Calculations on C32H36N2O4S2 (space group P-1) with r2SCAN+rVV10 yield a volume of 9 Å³/atom. With r2SCAN meta-GGA, we obtain for KAgCO3 (space group Ibca) a volume of 14 Å³/atom. In the lab, it shows a volume of 14.58 Å³/atom (293 K, diffraction).